| Crystal | Symmetry | System | Method | Remark | Volume [Å³ per atom] | expt. |
|---|---|---|---|---|---|---|
| Cu1 H4 P1 | Cmmm, no. 65 | under an applied pressure of 4 GPa | LDA | - | 7.4 | - |
| Al3 As1 P2 | Imm2, no. 44 | - | PBEsol | - | 21.2 | - |
| Au1 Co1 Si2 | Pmn21, no. 31 | uniaxial strain ∥ [100]: -3.6% | SevenNet-0 (machine-learned potential) | doubtful: it relaxed to a cell whose proportions differ from the given one's by over 8% | 14.1 | - |
| Ga1 In6 P7 | R3m, no. 160 | (0001) in-plane biaxial strain of -1.6% | PBEsol | - | 24.1 | - |
| Cl1 F2 N1 Ti2 | Pmmm, no. 47 | - | PBEsol | - | 13.2 | - |
| rock salt LiCl | - | (110) in-plane biaxial strain of +4.5% | PBEsol | - | 17.3 | unstrained LiCl (Fm-3m): volume = 17.00 Å³/atom (diffraction) |
| B2 NiAl | Pm-3m, no. 221 | uniaxial strain ∥ [111]: -1% | PBE | - | 12.0 | unstrained NiAl (Pm-3m): volume = 11.96 Å³/atom (diffraction) |
| Ca2 Hf1 O6 Zr1 | Fm-3m, no. 225 | under an applied pressure of 3 GPa | PBEsol | - | 13.4 | - |